Task: estimate the HSE06 result for NbCr2Se5S (space group Cm) (+0.5% uniaxial strain along [010]).
Answer: largest spin moment on one atom 3.036 μB

Q: What does OFR2 give for trigonal LaPtAlO6 (space group No. 149)?
A: The formation energy is -2.01 eV per atom.

Task: estimate the HSE06 result for orthorhombic lead diselenide (space group No. 60).
Answer: onset of strong absorption (10 per μm) 1.066 eV, reflectance at 589 nm 31.11 %, refractive index at 589 nm 3.239, refractive index at 193 nm 1.073 and extinction coefficient at 193 nm 2.162

Task: estimate the N12 result for monoclinic SmHO2 (space group No. 11).
Answer: largest spin moment on one atom 5.047 μB

Q: What does HSE06 give for tetragonal HfRhIn5 (space group No. 123)?
A: The bulk modulus is 94 GPa.

Q: What does DD-RSH-CAM give for BaHfN2O8 (space group P-3m1)?
A: The calculated band gap is 7.12 eV.

Q: What does LDA give for tetragonal PdPtSi (space group No. 129) (remark: doubtful: it includes the strain energy of another functional's geometry)?
A: The formation energy is -0.71 eV per atom.

Task: estimate the MS-PBEl result for La2PdCuSb2O2 (space group P-4m2) (remark: doubtful: it includes the strain energy of another functional's geometry).
Answer: formation energy -1.78 eV per atom

Q: What does r²SCAN+D3(BJ) give for orthorhombic InB3N4 (space group No. 44) (in the unit cell of GaB3N4)?
A: The mean distance to the nearest neighbour is 1.487 Å and the mean distance from the In site to its 3 nearest neighbours is 1.791 Å.

Task: estimate the PBEsol result for cubic MgCo6GaC2 (space group No. 225) (uniaxial strain ∥ [111]: +3%, transverse dimensions constant).
Answer: magnetic moment 0.10 μB per atom

Q: What does BLYP give for monoclinic TiPd2Ag4 (space group No. 12) (uniaxial strain ε = -0.5% along [010])?
A: The density of states within about 0.2 eV of the Fermi level is 0.462 states/eV per atom.

Q: What does SCC-DFTB+LJ (tight binding) give for C14H8N2 (space group P21) (remark: doubtful: this method may have relaxed the cell to another structure than the given one)?
A: The calculated band gap is 3.20 eV.

Task: estimate the PET-OMat-S (machine-learned potential) result for FeIr3Pd3 (space group Cm) (remark: not the ground state).
Answer: volume 14.5 Å³ per atom

Task: estimate the r2SCAN result for trigonal Zr6N (space group No. 162) (uniaxial strain ε = +1% along [11-20]).
Answer: mean transverse strain -0.267 %

Task: estimate the PET-MAD-S 1.6+D3(BJ) (machine-learned potential) result for orthorhombic ZrNAt (space group No. 59).
Answer: lowest optical phonon at the zone centre (negative if imaginary) 29.21 cm⁻¹

Task: estimate the r²SCAN+D3(BJ) result for trigonal ordered HfS1.5Te0.5 (space group No. 156).
Answer: formation energy -1.64 eV per atom

Q: What does HSE06 give for monoclinic Ca2NiN2 (space group No. 12) (uniaxial strain ε = -0.5% along [010]) (remark: doubtful)?
A: The calculated smallest direct gap is 0.657 eV.

Q: What does evGW0@r²SCAN give for InGeS3 (space group C2/m) (at 1 GPa)?
A: The calculated smallest direct gap is 2.334 eV.

Q: What does PBEsol give for triclinic CuGe2O5 (space group No. 2) (remark: doubtful: the gap is so narrow that the bands may be inverted)?
A: The hole mass (harmonic mean over directions) is 2.358 m_e.

Task: estimate the AM05 result for monoclinic SiC7 (space group No. 8).
Answer: formation energy 0.42 eV per atom

Task: estimate the PBEsol result for hexagonal Hf4AlC2Se (space group No. 187).
Answer: formation energy -1.00 eV per atom

Task: estimate the PBEsol result for WV2Ge2Si4 (space group C2/m).
Answer: formation energy -0.37 eV per atom

Task: estimate the LDA result for K2PtBr6 (space group P4/mnc).
Answer: volume 26.3 Å³ per atom
Measurements on K2PtBr6 (Fm-3m) find a volume of 30.80 Å³/atom (diffraction).

Task: estimate the HSE06 result for Pd2PtC2 (space group C2) (-1.5% biaxial strain in the (010) plane).
Answer: volume 12.2 Å³ per atom

Q: What does GAM give for tetragonal YAu2Al2 (space group No. 139) (remark: doubtful: it relaxed to a cell whose proportions differ from the given one's by over 8%)?
A: The lowest optical phonon at the zone centre (negative if imaginary) is 75.02 cm⁻¹.

Q: What does r²SCAN+D3(BJ) give for rhombohedral CaSbTe3 (space group No. 148)?
A: The electron effective mass is 0.50 electron masses.

Q: What does PBEsol give for monoclinic Nb3CoBi (space group No. 11)?
A: The formation energy is 0.03 eV per atom.

Q: What does PET-MAD-S 1.6 (machine-learned potential) give for Na2Al2As3 (space group P21/c) (-1.2% biaxial strain in the (010) plane)?
A: The volume is 22.4 Å³ per atom.
Experimentally, unstrained Na2Al2As3 (P21/c) has a volume of 22.70 Å³/atom (diffraction).

Q: What does rVV10 give for trigonal ordered TiS1.5Te0.5 (space group No. 156) (external pressure of 6 GPa)?
A: The volume is 19.3 Å³ per atom.

Q: What does PBEsol give for hexagonal ordered Ta0.5Nb0.5Ir3 (space group No. 187) (+4.5% (0001) biaxial strain, out-of-plane dimension fixed)?
A: The calculated band gap is 0.00 eV.

Q: What does SevenNet-l3i5 (machine-learned potential) give for monoclinic TaNbPdSe6 (space group No. 8) (remark: doubtful: it includes the strain energy of another functional's geometry)?
A: The formation energy is -0.69 eV per atom.

Q: What does r2SCAN give for Mo3Al2 (space group P4/mbm)?
A: The density of states within about 0.2 eV of the Fermi level is 0.746 states/eV per atom.